Computed values

Calculations on BaY3Zn4Se2 in R-3m with r²SCAN, from the Fermi surface yield a mean plasma frequency of 2.74 eV.

With r²SCAN, we obtain for cubic ZrOS a volume of 16 Å³/atom. As measured, it has a volume of 15.40 Å³/atom (diffraction).

With r²SCAN+rVV10, we obtain for Na<sub>2</sub>Hf(OH)<sub>6</sub> in R-3, #148 a density of 3.84 g/cm³, an energy above competing phases of 11 meV/atom and a cohesive energy of 4.47 eV/atom.

Calculations on YbAl2Ge2 in P-3m1 with GGA-PBEsol yield a phonon-limited resistivity at 300 K along the best direction of 12.63 μΩ cm, a ratio of the highest to the lowest resistivity by direction of 2.05, a phonon-limited resistivity at 77 K by Ziman's formula of 2.29 μΩ cm, a rise of the phonon-limited resistivity with temperature at 300 K of 0.37 % per K, a Drude lifetime of the electrons at 300 K of 31.0 fs and a plasma energy in PBEsol of 3.22 eV.

Calculations on NbBi<sub>4</sub> in P4/mcc, #124 with PBEsol with the coupling to phonons yield a Sommerfeld coefficient γ of 7.79 mJ/(mol K²).

With HSE, we obtain for Ag<sub>2</sub>TeBr<sub>6</sub> in R-3, #148 a computed least direct gap of 2.93 eV.

Calculations on LaAgAl in I4<sub>1</sub>md, #109 with GGA-PBE yield a volume of 26 Å³/atom.

Calculations on WOCl2 in C2/m with r²SCAN+rVV10, for the best-conducting or the mean polarisation yield a photon energy at which transitions between bands give an ε2 of 1 for the best-conducting or the mean polarisation of 3.76 eV and an energy of the lowest plasmon for the best-conducting or the mean polarisation of 2.72 eV.

With r²SCAN, we obtain for Mg<sub>2</sub>PtSi in P6<sub>3</sub>/mmc, #194 a density of 6.72 g/cm³, an energy above competing phases of -17 meV/atom, a cohesive energy of 4.11 eV/atom and a states at Fermi level of 0.21 per eV per atom.

With r²SCAN, we obtain for NaCaZn2Ge2 in P-3m1 a formation energy of -0.3 eV/atom.

With HSE, we obtain for CsAlSiO<sub>4</sub> in F-43m, #216 a computed band gap of 6.5 eV.

Calculations on AgNb<sub>2</sub>S<sub>4</sub> in P3m1, #156 with rev-vdW-DF2 yield a volume of 19 Å³/atom.

With r²SCAN, we obtain for Li5GeSi in R3m a volume of 14 Å³/atom.

Calculations on KReO<sub>4</sub>(CO<sub>2</sub>) in I-4, #82 with r²SCAN yield a volume of 25 Å³/atom.

Calculations on K2MgTi5O12 in Amm2 with r²SCAN yield a density of 3.32 g/cm³, an energy above competing phases of 11 meV/atom and a cohesive energy of 6.18 eV/atom.

With r²SCAN+D4, we obtain for P<sub>2</sub>Se<sub>2</sub>S in P1, #1 (remark: without LO-TO splitting) a highest zone-center phonon of 466 cm-1.

Calculations on LaBiTa2O8 in P1 with HSE yield a computed band gap of 4.2 eV.

With GGA-PBEsol, we obtain for hexagonal Laves phase CaMg<sub>2</sub> a resistivity at 300 K of 11 μΩ cm.

Calculations on LuPt in Cmcm (wavelength: 633, thickness: 10) with PBEsol, for the best-conducting or the mean polarisation (remark: above a zero of ε1 at 1.56 eV that is too damped to count) yield an energy of the lowest plasmon for the best-conducting or the mean polarisation of 13.01 eV.

With r²SCAN, we obtain for KOH in Cmc2<sub>1</sub>, #36 a formation energy of -1.4 eV/atom. Experiment gives KOH (P21/m) a formation enthalpy of -425.85 kJ/mol (298 K).

With r²SCAN+rVV10, we obtain for TiSe<sub>3</sub> in P2<sub>1</sub>/m, #11 (spin polarization neglected) a formation energy of -1.0 eV/atom.

With Boltzmann equation in r²SCAN, with Ba's mass set to 87.6, we obtain for BaBiO2Cl in Cmcm (temperature: 300, mass of: Ba, mass: 87.6) a share of the lattice thermal conductivity that is tunnelling between modes at 300 K by the Boltzmann equation in r2SCAN, with one element's mass changed of 4 %, a share of the heat-carrying phonons' scattering that is by four-phonon collisions at 300 K by the Boltzmann equation in r2SCAN, with one element's mass changed of 9 % and a free path beyond which half of the heat is carried at 300 K by the Boltzmann equation in r2SCAN, with one element's mass changed of 18.8 nm.

With r²SCAN+U+V, we obtain for AlReO2F4 in P4/mmm (element: Re) a mean U by linear response in r2SCAN of 6.49 eV and a mean V to the ligands by linear response in r2SCAN of 2.51 eV.

Calculations on AlBr<sub>2</sub>F in Immm, #71 with r²SCAN+rVV10 yield a formation energy of -2.1 eV/atom.

With GGA-PBEsol, we obtain for KPtTl in Pnma a logarithmic mean energy of the phonons that couple of 7.1 meV and a product of λ and the phonons' mean square energy of 20 meV².

With r²SCAN+D4, we obtain for Ti<sub>2</sub>N<sub>2</sub>IBr in Pmm2, #25 a density of 4.64 g/cm³ and an energy above competing phases of 6 meV/atom.

Calculations on Rb3CrN3 in C2/m with r²SCAN yield a magnetic moment of 0.0 μB/atom.

With isotropic Eliashberg theory in PBEsol, we obtain for La<sub>6</sub>YTh in P4/mmm, #123 a superconducting temperature by isotropic Eliashberg theory of 9.1 K.

Calculations on TlDyP<sub>2</sub>Se<sub>6</sub> in P2<sub>1</sub>, #4 with r²SCAN+rVV10 yield a volume of 26 Å³/atom.

With r²SCANh, we obtain for NaCrSnS<sub>4</sub> in Pm, #6 a band gap by r2SCANh of 1.95 eV and an excess of the least direct gap over the band gap by r2SCANh of 0.36 eV.

With r²SCAN, we obtain for LiCa2ScSe4 in Cmmm an electronic permittivity of 5.88.

Calculations on SrC<sub>5</sub> in Cmmm, #65 with r²SCAN yield a formation energy of 0.0 eV/atom.